Computed values

Crystal & Symmetry & System & Functional & Remark & Theoretical band gap Eg [eV] & experiment \\
\hline
Rb₃RhH₆ & Fm-3m, cubic & - & LAK & - & 3.40 & - \\
Au₅Li₄ & I4/mmm, tetragonal & - & r2SCAN & - & 0.00 & - \\
Ti₄CoAu₈Al₃ & P4/mmm, tetragonal & external pressure of 8 GPa & r²SCAN+rVV10 & - & 0.00 & - \\
Ta₂MnAu₉ & P4/mmm, tetragonal & - & optB86b-vdW & - & 0.00 & - \\
BaLaFeSnO6 & Pc & spins ferromagnetic & TASK & - & 2.18 & - \\
hcp Ar & P63/mmc & - & r²SCAN+D3(BJ) & - & 9.58 & Ar (Fm-3m): band gap = 14.15 eV \\
In₃GaP₃As & Cm, monoclinic & cell parameters taken from In₃GaP₃Sb & r2SCAN & - & 0.44 & - \\
CaAg₂GeS₄ & I-42m, tetragonal & -1.5% strain along the [001] axis, no transverse cell relaxation & HSE06 & - & 1.09 & - \\
NbRu₃O₈ & C2/m, monoclinic & - & r2SCAN & - & 0.00 & - \\
BiTl₂FeO₆ & R3, rhombohedral & - & evGW@r²SCAN & not the ground state & 1.67 & - \\
SrSnO₃ & Imma, orthorhombic & - & RS-DDH & - & 4.03 & SrSnO3 (orthorhombic, Pnma): optical gap = 3.88 eV (powder, UV-Vis reflectance) \\
ZnMoF6 & R-3 & - & HSE06 & - & 2.29 & - \\